At the DFT (r2SCAN) level, S2 Se1 Sn5 Te2 [C2/m] (in the unit cell of Pb5S2SeTe2) shows a calculated VBM–CBM gap of 0.15 eV.

At the GW (G0W0@PBE) level, C4H6Cl10Ge4 [P-1] shows a calculated VBM–CBM gap of 6.56 eV.

According to DFT (PBEsol), β-WB [Cmcm] (+0.8% axial strain in the [010] direction) has a calculated VBM–CBM gap of 0.00 eV. Experimentally, unstrained WB (Cmcm) has a band gap of 0 eV (a metal, no gap).

At the SG4 level, In1 Pd5 Zr1 [P4/mmm] shows a calculated VBM–CBM gap of 0.00 eV.